Simulation summary

According to MACE-MPA-0 (machine-learned potential), BiGe₂SbTe₅ in Cm (remark: without LO-TO splitting) has a maximum zone-center phonon frequency (no LO-TO splitting) of 157 1/cm.
According to PET-OMat-S (machine-learned potential), Ag₆Au₅In₃ in P3m1 (remark: without LO-TO splitting) has a maximum zone-center phonon frequency (no LO-TO splitting) of 153 1/cm.
According to LDA, ordered In₀.₅Ga₀.₅Sb in P3m1 (remark: without LO-TO splitting) has a maximum zone-center phonon frequency (no LO-TO splitting) of 212 1/cm.
Experiment gives Se2W (P63/mmc) a highest zone-centre phonon of 310 cm⁻¹ (resonant Raman scattering). At the PBEsol level, Se₂W in P4₂/mnm (remark: without LO-TO splitting) shows a maximum zone-center phonon frequency (no LO-TO splitting) of 294 1/cm.
According to MACE-MPA-0 (machine-learned potential), Cu3CoSb2 in P4mm (remark: without LO-TO splitting) has a maximum zone-center phonon frequency (no LO-TO splitting) of 184 1/cm.
At the MACE-MPA-0 (machine-learned potential) level, ordered In₀.₅Ga₀.₅N in P3m1 (remark: without LO-TO splitting) shows a maximum zone-center phonon frequency (no LO-TO splitting) of 634 1/cm.
At the PBEsol level, ClHLi₂ in R3̄m (remark: without LO-TO splitting) shows a maximum zone-center phonon frequency (no LO-TO splitting) of 745 1/cm.
Experimentally, unstrained GeO2 (rutile, P42/mnm) has a highest zone-centre phonon of 870 cm⁻¹ (single crystal, B2g, Raman). At the PBE level, rutile GeO₂ (under +2.25% shear between [100] and [001]) (remark: without LO-TO splitting) shows a maximum zone-center phonon frequency (no LO-TO splitting) of 787 1/cm.
According to PET-OMat-S (machine-learned potential), Cu₃NiRu in I4mm (remark: without LO-TO splitting) has a maximum zone-center phonon frequency (no LO-TO splitting) of 258 1/cm.
At the PET-OMat-S (machine-learned potential) level, Sr2GaTaO6 in Fm-3m (+3% biaxial strain in the (110) plane, other dimensions held) (remark: without LO-TO splitting) shows a maximum zone-center phonon frequency (no LO-TO splitting) of 769 1/cm.
At the PBEsol level, hexagonal close-packed Y (uniaxial [112̄0] strain of +1.5%, laterally clamped) (remark: without LO-TO splitting) shows a maximum zone-center phonon frequency (no LO-TO splitting) of 152 1/cm.
According to optB88-vdW, Zn4TeSe3 in R3m (remark: without LO-TO splitting) has a maximum zone-center phonon frequency (no LO-TO splitting) of 243 1/cm.
At the PBE level, MgN₂Sn in P3m1 (remark: without LO-TO splitting) shows a maximum zone-center phonon frequency (no LO-TO splitting) of 639 1/cm.
According to GFN1-xTB (tight binding), ordered Sn₀.₆Si₀.₄ in Cm (remark: without LO-TO splitting) has a maximum zone-center phonon frequency (no LO-TO splitting) of 485 1/cm.
In experiments on unstrained O2Sn (rutile, P42/mnm), the highest zone-centre phonon is 782 cm⁻¹ (single crystal, B2g). According to LDA, anatase-type O₂Sn in I4₁/amd (at the lattice parameters of ZrO₂) (remark: doubtful; without LO-TO splitting) has a maximum zone-center phonon frequency (no LO-TO splitting) of 725 1/cm.
At the rVV10 level, ordered PbS₀.₅Se₀.₅ in P4/nmm (under +0.75% shear between [100] and [001]) (remark: without LO-TO splitting) shows a maximum zone-center phonon frequency (no LO-TO splitting) of 177 1/cm.
In the lab, unstrained GaP (zinc blende, F-43m) shows a highest zone-centre phonon of 367 cm⁻¹ (Raman spectroscopy). At the LDA level, cubic GaP (+2% biaxial strain parallel to (110)) (remark: without LO-TO splitting) shows a maximum zone-center phonon frequency (no LO-TO splitting) of 360 1/cm.
According to GFN1-xTB (tight binding), ordered Ga₀.₇₅Al₀.₂₅As in I4̄2m (ε_[100] = +3%, uniaxial) (remark: without LO-TO splitting) has a maximum zone-center phonon frequency (no LO-TO splitting) of 313 1/cm.
According to PBEsol, HfCd2 in Fd-3m (remark: without LO-TO splitting) has a maximum zone-center phonon frequency (no LO-TO splitting) of 261 1/cm.
At the rev-vdW-DF2 level, BrIn in Cmcm (ε_[100] = -2%, uniaxial) (remark: without LO-TO splitting) shows a maximum zone-center phonon frequency (no LO-TO splitting) of 92 1/cm.
At the PBEsol level, ordered Ta₀.₇₅Nb₀.₂₅ in Fm3̄m (remark: without LO-TO splitting) shows a maximum zone-center phonon frequency (no LO-TO splitting) of 192 1/cm.
According to LDA, Ge₃S₂Se in I4/mmm (remark: without LO-TO splitting) has a maximum zone-center phonon frequency (no LO-TO splitting) of 197 1/cm.
According to PET-OMAD-S (machine-learned potential), Na₂Tl in P6/mmm (remark: without LO-TO splitting) has a maximum zone-center phonon frequency (no LO-TO splitting) of 163 1/cm.
According to PET-OMAD-S (machine-learned potential), C15 Al₂Sc (5 GPa) (remark: without LO-TO splitting) has a maximum zone-center phonon frequency (no LO-TO splitting) of 511 1/cm.